DFT results

Task: estimate the DFT-PBEsol result for vacancy-ordered double perovskite Rb2SnBr6 in Fm-3m (remark: without LO-TO splitting).
Answer: highest-frequency Γ mode without LO–TO splitting 211 1/cm

Q: What does DFT-PBEsol give for MgTaCu2 in P4/mmm (on the lattice of MgTaRu2) (remark: without LO-TO splitting)?
A: The highest-frequency Γ mode without LO–TO splitting is 279 1/cm.

Q: What does r²SCAN+D3(BJ)-ATM give for Y2AlN3 in Immm (under biaxial strain of +1.6% in the (010) plane) (remark: without LO-TO splitting)?
A: The highest-frequency Γ mode without LO–TO splitting is 575 1/cm.

Task: estimate the DFT-PBEsol result for Mg4ZnO5 in Immm (-2% biaxial strain in the (010) plane) (remark: without LO-TO splitting).
Answer: highest-frequency Γ mode without LO–TO splitting 645 1/cm

Task: estimate the PET-OMAD-S (machine-learned potential) result for ZnMgPtSb in F-43m (remark: without LO-TO splitting).
Answer: highest-frequency Γ mode without LO–TO splitting 213 1/cm

Q: What does HISS give for V2Fe in P-3m1 (at 7.5 GPa) (remark: without LO-TO splitting)?
A: The highest-frequency Γ mode without LO–TO splitting is 349 1/cm.

Task: estimate the DFT-PBEsol result for SrAg2PbCl6 in R-3 (remark: without LO-TO splitting).
Answer: highest-frequency Γ mode without LO–TO splitting 227 1/cm

Task: estimate the DFT-PBEsol result for LiBa2AgAs2 in P-6m2 (remark: without LO-TO splitting).
Answer: highest-frequency Γ mode without LO–TO splitting 347 1/cm

Task: estimate the DFT-r2SCAN result for Mg2YSi2 in P4/mmm (under biaxial strain of +0.8% in the (001) plane) (remark: without LO-TO splitting).
Answer: highest-frequency Γ mode without LO–TO splitting 484 1/cm

Task: estimate the DFT-r2SCAN result for Ga5P2As2Sb in R3m (lattice parameters set to In5P2As2Sb values) (remark: without LO-TO splitting).
Answer: highest-frequency Γ mode without LO–TO splitting 284 1/cm

Q: What does DFT-PBEsol give for BeMgSi2P4 in I-4 (remark: without LO-TO splitting)?
A: The highest-frequency Γ mode without LO–TO splitting is 524 1/cm.

Q: What does DFT-PBEsol give for B1 MgO (remark: without LO-TO splitting)?
A: The highest-frequency Γ mode without LO–TO splitting is 386 1/cm.
Experimentally, it has a highest zone-centre phonon of 396 cm⁻¹ (rocksalt, single crystal, 300 K, infrared spectroscopic ellipsometry).

Q: What does rVV10 give for MgNbVO2F8 in Cm (+3.6% strain along [100], no Poisson relaxation) (remark: without LO-TO splitting)?
A: The highest-frequency Γ mode without LO–TO splitting is 1063 1/cm.

Q: What does DFT-PBEsol give for Ti3N4 in R-3m (lattice parameters set to Hf3N4 values) (remark: without LO-TO splitting)?
A: The highest-frequency Γ mode without LO–TO splitting is 556 1/cm.

Task: estimate the MACE-MPA-0 (machine-learned potential) result for Pd4Ni in I4/mmm (+2% uniaxial strain along [110], other dimensions held) (remark: without LO-TO splitting).
Answer: highest-frequency Γ mode without LO–TO splitting 211 1/cm

Q: What does SG4 give for YSbO3 in R3m (at 1.5 GPa) (remark: without LO-TO splitting)?
A: The highest-frequency Γ mode without LO–TO splitting is 672 1/cm.

Task: estimate the DFT-r2SCAN result for wolframite-type ScTaO4 (under uniaxial strain of -1% in the [100] direction) (remark: without LO-TO splitting).
Answer: highest-frequency Γ mode without LO–TO splitting 834 1/cm

Q: What does DFT-r2SCAN give for Sr2CdSb2 in Cmc21 (under uniaxial strain of -0.5% in the [001] direction) (remark: without LO-TO splitting)?
A: The highest-frequency Γ mode without LO–TO splitting is 154 1/cm.

Task: estimate the PET-OMat-S (machine-learned potential) result for Pt2IrGe in Fmmm (remark: without LO-TO splitting).
Answer: highest-frequency Γ mode without LO–TO splitting 255 1/cm

Q: What does DFT-PBEsol give for NiRhF6 in R-3 (lattice parameters set to ZnRhF6 values) (remark: without LO-TO splitting)?
A: The highest-frequency Γ mode without LO–TO splitting is 545 1/cm.

Q: What does DFT-PBEsol give for MgBeSbH in P3m1 (remark: without LO-TO splitting)?
A: The highest-frequency Γ mode without LO–TO splitting is 1625 1/cm.

Task: estimate the DFT-PBEsol result for HfRuIrGa in F-43m (remark: without LO-TO splitting).
Answer: highest-frequency Γ mode without LO–TO splitting 207 1/cm

Task: estimate the PET-MAD-S 1.6 (machine-learned potential) result for SrP4 in P21/c (remark: without LO-TO splitting).
Answer: highest-frequency Γ mode without LO–TO splitting 474 1/cm

Task: estimate the DFT-PBEsol result for Pb4HgS3Se2 in R3m (remark: without LO-TO splitting).
Answer: highest-frequency Γ mode without LO–TO splitting 226 1/cm